Within rigid-ion Morse (force field), Ba3SrMg2Si4O14 [No. 8] (+3% strain applied along the [010] axis) is found to have a volume of 16 Å3/atom.
Within DFT-HSE06, TaCuGa2 [No. 123] is found to have a volume of 15 Å3/atom.
Within rSCAN, PbSnS3 [No. 127] is found to have a volume of 24 Å3/atom.
Within DFT-r2SCAN, Sr3Ag4Si2 [No. 12] is found to have a volume of 26 Å3/atom.
SrPb2Te3 [No. 164] was studied in PET-OMAD-S (machine-learned potential), where its volume equals 35 Å3/atom.
Within revTPSS, ZrMoWO8 [No. 8] (under an applied pressure of 6 GPa) is found to have a volume of 13 Å3/atom.
ordered Sn0.5Ge1.5Pb3 [No. 119] was studied in PET-OMAD-S (machine-learned potential), where its volume equals 35 Å3/atom.
Within DFT-r2SCAN, Ba6Mn2N6O [No. 148] is found to have a volume of 21 Å3/atom.
Within MACE-MPA-0+D3(BJ) (machine-learned potential), YAu3O6 [No. 12] is found to have a volume of 14 Å3/atom.
Ta3TiC2Ge2 [No. 156] was studied in PET-OMat-S (machine-learned potential), where its volume equals 14 Å3/atom.
Within DFT-PBEsol, brownmillerite Sr2In2O5 [No. 46] (biaxial ε_∥ = +1.6%, (100) plane) is found to have a volume of 16 Å3/atom. Experiment gives unstrained Sr2In2O5 (Ima2) a volume of 15.46 Å³/atom (diffraction).
Within DFT-r2SCAN, Sc5GaN6 [No. 12] (biaxial ε_∥ = +1%, (001) plane) is found to have a volume of 11 Å3/atom.
VSn2S6 [No. 148] was studied in r2SCAN+rVV10, where its volume equals 21 Å3/atom.
HfTe [No. 129] was studied in rVV10, where its volume equals 26 Å3/atom.
Within MACE-MPA-0+D3(BJ) (machine-learned potential), MgGa2Se2S2 [No. 5] is found to have a volume of 23 Å3/atom.
Within LAK, NbRu4Al3 [No. 123] is found to have a volume of 14 Å3/atom.
Within DFT-PBEsol, V2Mn4GeSi [No. 123] (ordered, space group P4/mmm, 33% unlike pairs) is found to have a volume of 11 Å3/atom.
Within MACE-MPA-0 (machine-learned potential), FeAg2Al3Ga3 [P-62m] is found to have a volume of 16 Å3/atom.
Pt3AuSb8 [No. 148] was studied in DFT-r2SCAN, where its volume equals 24 Å3/atom.
Within DFT (LDA), C4F6 [R-3m] is found to have a volume of 11 Å3/atom.
SiSe2 [No. 14] (-2% strain applied along the [010] axis) was studied in DFT-PBEsol, where its volume equals 25 Å3/atom. In experiments on unstrained SiSe2 (Ibam), the volume is 28.28 Å³/atom (diffraction).
Within DFT-PBEsol, NiRuF6 [No. 149] (-1% strain applied along the [1-100] axis) is found to have a volume of 11 Å3/atom.
Within r2SCAN+D3(BJ), NbSn3SSe7 [No. 156] is found to have a volume of 25 Å3/atom.
Within MACE-MPA-0 (machine-learned potential), Ni3PtCu4 [No. 10] is found to have a volume of 12 Å3/atom.